First-principles data

crystal  symmetry  case  theory  remark  result  expt.
MoSeTe  P63mc  -  HSE06@PBE  -  calculated smallest direct gap 1.672 eV  -
lanthanum scandium gallium oxide La$_{2}$ScGaO$_{6}$  No. 123  -  DFT (PBE)  -  lowest optical phonon at the zone centre (negative if imaginary) -120.7 cm⁻¹  -
Pt2Se3Te  P-3m1  -1% biaxial strain in the (0001) plane  r²SCAN+D3(BJ)  -  volume 21.6 Å³/atom  -
cesium iridium platinum fluoride Cs$_{4}$IrPtF$_{12}$  No. 164  -  r2SCAN meta-GGA  -  net magnetic moment 0.06 μB/atom  -
PtPbSeTe  No. 123  -  DFT (PBEsol)  -  elastic constant C33 176.3 GPa; elastic constant C44 12.20 GPa; Poisson's ratio (Hill average) 0.328  -
rutile RuO$_{2}$  -  +1.2% biaxial strain in the (001) plane  DFT-LDA  -  density of states within about 0.2 eV of the Fermi level 0.618 states/eV per atom  -
TaMo3Se8  Imm2  -0.5% biaxial strain in the (010) plane  GFN1-xTB (tight binding)  -  calculated band gap 0.00 eV  -
cobalt iron boride CoFe$_{3}$B$_{4}$  No. 6  -  LDA (VWN)  -  net magnetic moment 0.41 μB/atom  -
CsPt2S3  R-3m  -  r2SCAN meta-GGA  -  calculated smallest direct gap 1.485 eV  -
Zr$_{2}$NbCN$_{2}$  No. 8  Cm order with 67% unlike pairs  DFT (PBEsol)  -  formation energy -1.04 eV/atom  -
tungsten cobalt nickel silicide WCoNi$_{2}$Si$_{8}$  No. 99  -  DFT (PBE)  -  volume 13.8 Å³/atom  -
CdI2-type PtSe$_{2}$  -  +2.25% shear strain between [1-100] and [0001]  rVV10  -  density of states within about 0.2 eV of the Fermi level 0.237 states/eV per atom; energy relative to the unstrained cell 0.971 meV/atom; shear stress 0.617 GPa  -
Ni-Cu compound NiCu  No. 141  +2.25% biaxial strain in the (001) plane  WC  doubtful: it includes the strain energy of another functional's geometry  energy relative to the unstrained cell 10.25 meV/atom  -
zirconium platinum germanide ZrPtGe  No. 216  -  GW (G₀W₀@PBE)  -  calculated band gap 1.44 eV  -
barium bismuth vanadium oxide Ba$_{2}$BiVO$_{6}$  No. 123  -  r2SCAN meta-GGA  doubtful  spin polarisation near the Fermi level 63.56 %; largest spin moment on one atom 0.851 μB  -
indium gallium arsenide InGa$_{5}$As$_{6}$  No. 156  -  PET-OMAD-S (machine-learned potential)  -  shear modulus (Hill average) 33.77 GPa; Young's modulus (Hill average) 85.56 GPa; elastic constant C11 108.5 GPa; elastic constant C12 43.75 GPa; elastic constant C13 27.94 GPa; elastic constant C33 134.2 GPa  -
Ga$_{3}$Sb$_{2}$As  No. 44  -  DFT (PBE)  -  density 5.241 g/cm³; mean distance to the nearest neighbour 2.564 Å; lattice constant a 4.295 Å; lattice constant b 12.86 Å; lattice constant c 6.051 Å; mean distance from the Sb site to its 4 nearest neighbours 2.679 Å  -
Cr-Fe-Sn compound Cr$_{3}$Fe$_{3}$Sn$_{2}$  No. 187  -  WC  -  net magnetic moment 0.89 μB/atom  -
platinum nickel telluride PtNiTe$_{2}$  No. 164  -  DFT (PBE)  -  formation energy -0.20 eV/atom  -
copper tantalum sulfide CuTaS$_{3}$  No. 62  -2% biaxial strain in the (001) plane  SevenNet-0 (machine-learned potential)  -  volume 19.9 Å³/atom  unstrained CuTaS3 (Pnma): volume 19.80 Å³/atom (diffraction)
ordered Sn$_{0.25}$Si$_{0.75}$O$_{2}$  No. 10  -  DFT (PBE)  -  hole mass (harmonic mean over directions) 1.387 m_e; shear modulus (Hill average) 152.1 GPa; Young's modulus (Hill average) 377.6 GPa; Poisson's ratio (Hill average) 0.241; longitudinal speed of sound in a polycrystal 9.407 km/s  -
Co$_{2}$CO  No. 187  -  SevenNet-0 (machine-learned potential)  -  shear modulus (Hill average) 34.73 GPa; Young's modulus (Hill average) 100.7 GPa; elastic constant C11 510.5 GPa; elastic constant C12 426.8 GPa; elastic constant C13 236.3 GPa; elastic constant C33 349.4 GPa  -
Mn-Pt-Pd compound Mn$_{2}$PtPd$_{5}$  No. 123  -  rSCAN  doubtful: it includes the strain energy of another functional's geometry  formation energy -0.40 eV/atom  -
tantalum molybdenum sulfide Ta$_{3}$MoS$_{8}$  No. 71  at 20 GPa  DFT (PBE)  -  density of states within about 0.4 eV of the Fermi level 0.482 states/eV per atom  -